{"formula": "PtSeS", "sg": "P21/m", "xc": "r2SCAN+rVV10", "rigidity modulus [GPa]": 31.3, "Young's modulus [GPa]": 76.7, "Poisson ratio": 0.22, "calculated density [g/cc]": 8.43, "incompressibility K [GPa]": 22.8, "universal anisotropy index A^U": 6.9}
{"formula": "Ta3SiN4", "sg": "Pm-3m", "xc": "DFT-r2SCAN", "computed E_gap [eV]": 0.00}
{"formula": "ordered ZnTe0.25Se0.75", "sg": "R3m", "xc": "r2SCAN+rVV10", "3d orbital population per Zn atom (occupied states)": 10, "occupied Zn 3d band center relative to the valence band maximum [eV]": -7.17, "5s orbital population per Te atom (occupied states)": 1.9, "occupied Te 5s band center relative to the valence band maximum [eV]": -11.38, "5p orbital population per Te atom (occupied states)": 5.1, "occupied Te 5p band center relative to the valence band maximum [eV]": -2.65}
{"formula": "InFeRbCl6", "sg": "C2", "xc": "r2SCAN+U+rVV10", "E_form [eV/atom]": -1.54}
{"formula": "Th3P4-type Th3Sb4", "xc": "r2SCAN+rVV10", "dE_g/dP [meV/GPa]": -21.5, "computed derivative of the band gap with respect to ln V [eV]": 1.81, "computed direct-gap volume deformation potential aV [eV]": 0.21, "incompressibility K [GPa]": 84.4}
{"formula": "AgCu2PtSc4", "sg": "R-3m", "xc": "DFT-r2SCAN", "electronic density of states at the Fermi level N(EF) [per eV per atom]": 0.63}
{"formula": "C10H6Cl2O2", "sg": "P212121", "xc": "r2SCAN+rVV10", "energy above the convex hull [meV per atom]": 251, "E_coh [eV/atom]": 5.20, "calculated density [g/cc]": 1.79}
{"formula": "MoTaSe2S2", "sg": "P-6m2", "xc": "r2SCAN+rVV10", "rigidity modulus [GPa]": 32.0, "Young's modulus [GPa]": 79.9, "Poisson ratio": 0.25, "calculated density [g/cc]": 6.87, "incompressibility K [GPa]": 40.2, "universal anisotropy index A^U": 5.7}
{"formula": "TlMnInBr6", "sg": "P-31c", "xc": "r2SCAN+U+rVV10", "effective mass of conduction electrons within the a–b plane [m_e]": 0.97, "electron effective mass along the c axis [m_e]": 0.89}
{"formula": "TiSb3P6O24", "sg": "R3", "xc": "r2SCAN+U", "DOS effective mass md* of the conduction band [m_e]": 2.8, "effective density of states in the conduction band at 300 K [cm^-3]": 1.2e+20, "gap to the next-higher conduction band in the same spin channel [eV]": 0.16, "hole effective mass [m_e]": 7.0, "valence-band density-of-states effective mass [m_e]": 5.6, "valence-band effective DOS at 300 K [cm^-3]": 3.3e+20}
{"formula": "VNa2RbS4", "sg": "I-42m", "xc": "r2SCAN+SOC", "spin splitting ΔEVB [meV]": 0.00, "spin-splitting coefficient αVB [eV Å]": 0.08, "magnitude of the conduction-band spin splitting [meV]": 0.00}
{"formula": "KBrO4", "sg": "Pnma", "xc": "DFT-r2SCAN", "energy above the convex hull [meV per atom]": 260, "E_coh [eV/atom]": 2.68, "calculated density [g/cc]": 3.09}
{"formula": "Fe10Cr2Y", "sg": "Immm", "xc": "DFT-r2SCAN", "main component Vzz of the EFG tensor at Y [×10²¹ V/m²]": 2.75, "asymmetry parameter of the electric field gradient at Y": 0.29, "main component Vzz of the EFG tensor at Cr [×10²¹ V/m²]": -1.93, "asymmetry parameter of the electric field gradient at Cr": 0.43, "magnitude of CQ(Cr) [MHz]": 7.01, "position of the highest-frequency peak in the chromium NQR spectrum [MHz]": 3.61}
{"formula": "Y2AgZn2", "sg": "C2/m", "xc": "DFT-r2SCAN", "optical absorption per unit volume of a small spherical particle in water between 400 and 700 nm [μm²/μm³]": 27, "optical absorption per unit volume of a small spherical particle in water between 700 and 1350 nm [μm²/μm³]": 5.2}
{"formula": "Hf3Ca2O8", "sg": "C2/m", "xc": "DFT-r2SCAN", "44 component of the elastic stiffness tensor in Voigt notation [GPa]": 68.5, "55 component of the elastic stiffness tensor in Voigt notation [GPa]": 56.6, "66 component of the elastic stiffness tensor in Voigt notation [GPa]": 33.9, "15 component of the elastic stiffness tensor in Voigt notation [GPa]": -2.2, "25 component of the elastic stiffness tensor in Voigt notation [GPa]": -6.3, "35 component of the elastic stiffness tensor in Voigt notation [GPa]": -37.5}
{"formula": "C9H9N3O2S2", "sg": "P-1", "xc": "DFT-HSE06", "computed E_gap [eV]": 4.30}
{"formula": "AcPuTe2", "sg": "R-3m", "xc": "r2SCAN+rVV10", "E_form [eV/atom]": -1.62}
{"formula": "Sc5AgAu4", "sg": "P4/mmm", "xc": "DFT-r2SCAN", "wavelength of the dip in R(λ) [nm]": 510, "reflectivity at the dip wavelength [%]": 25}
{"formula": "GaAg6", "sg": "R-3m", "xc": "DFT-r2SCAN", "plasma energy ħω_p [eV]": 7.76, "rms electron group velocity at EF [×10⁵ m/s]": 11.8, "product of resistivity and mean free path [×10⁻¹⁶ Ω m²]": 9.90, "lowest Drude plasma frequency [eV]": 7.43, "max. plasma freq. [eV]": 7.92, "ρ × λ (best axis) [×10⁻¹⁶ Ω m²]": 9.48}
{"formula": "WFrF6", "sg": "C2/c", "xc": "r2SCAN+U shifted to the HSE06 gap", "refractive index along the b axis at 589 nm": 1.56, "index of refraction at 589 nm along a principal axis tilted 27° from a": 1.57, "n (λ = 589 nm, E at 18° to c)": 1.58}
{"formula": "Fe3B7O13I boracite", "sg": "F-43c", "xc": "r2SCAN+U", "V/N [Å^3/atom]": 9.5, "measured": "volume 9.52 Å³/atom (diffraction)"}
{"formula": "ScLiP2O7", "sg": "P21", "xc": "DFT-r2SCAN", "energy separation ΔE to the next valence band [eV]": 0.00}
{"formula": "LiI", "sg": "P63/mmc", "xc": "r2SCAN+rVV10", "incompressibility K [GPa]": 23.0, "measured": "LiI (Fm-3m): bulk modulus 16.8 GPa (isothermal, static compression)"}
{"formula": "CuSc2N", "sg": "Cmcm", "xc": "DFT-r2SCAN", "E_form [eV/atom]": -1.13}
{"formula": "ZrBiSi2O8", "sg": "I-4m2", "xc": "DFT-r2SCAN", "average Bader charge of Bi [e]": 2.39, "average Bader charge of Zr [e]": 2.77, "average Bader charge of Si [e]": 3.31, "average Bader charge of O [e]": -1.47}
{"formula": "Re2EuO8", "sg": "P-3m1", "xc": "r2SCAN+U", "mean local plus induced spin moment per Eu atom [μB]": 6.99}
{"formula": "Bi2Au4Ba", "sg": "I4/mmm", "xc": "r2SCAN+rVV10", "5p orbital population per Ba atom (occupied states)": 6.0, "DOS-weighted average of E − EF over occupied Ba 5p states [eV]": -13.80, "5d orbital population per Au atom (occupied states)": 9.7, "DOS-weighted average of E − EF over occupied Au 5d states [eV]": -4.38, "6s orbital population per Bi atom (occupied states)": 1.9, "DOS-weighted average of E − EF over occupied Bi 6s states [eV]": -10.99}
{"formula": "Ag2PbGeS4", "sg": "Ama2", "xc": "DFT-r2SCAN", "DOS effective mass md* of the conduction band [m_e]": 2.1, "effective density of states in the conduction band at 300 K [cm^-3]": 7.8e+19, "energy separation to the next conduction band [eV]": 0.00, "hole effective mass [m_e]": 0.98, "valence-band density-of-states effective mass [m_e]": 1.7, "valence-band effective DOS at 300 K [cm^-3]": 5.5e+19}
{"formula": "RuCuZn2", "sg": "Fm-3m", "xc": "DFT-r2SCAN", "optical absorption per unit volume of a small spherical particle in water between 400 and 700 nm [μm²/μm³]": 20, "optical absorption per unit volume of a small spherical particle in water between 700 and 1350 nm [μm²/μm³]": 6.3}
{"formula": "Pt2Mo-type MoNi2", "sg": "Immm", "xc": "DFT-r2SCAN", "electronic density of states at the Fermi level N(EF) [per eV per atom]": 0.69}
{"formula": "SnSr2Se3", "sg": "C2/c", "xc": "r2SCAN+rVV10", "11 component of the elastic stiffness tensor in Voigt notation [GPa]": 94.7, "12 component of the elastic stiffness tensor in Voigt notation [GPa]": 11.4, "13 component of the elastic stiffness tensor in Voigt notation [GPa]": 32.9, "22 component of the elastic stiffness tensor in Voigt notation [GPa]": 98.4, "23 component of the elastic stiffness tensor in Voigt notation [GPa]": 11.2, "33 component of the elastic stiffness tensor in Voigt notation [GPa]": 92.7}
{"formula": "Be2Mn", "sg": "P63/mmc", "xc": "DFT-r2SCAN", "highest spin moment in any atom-centred sphere [μB]": 3.08, "ΔE (lowest non-altermagnetic order minus lowest altermagnetic order) [meV per magnetic atom]": -177}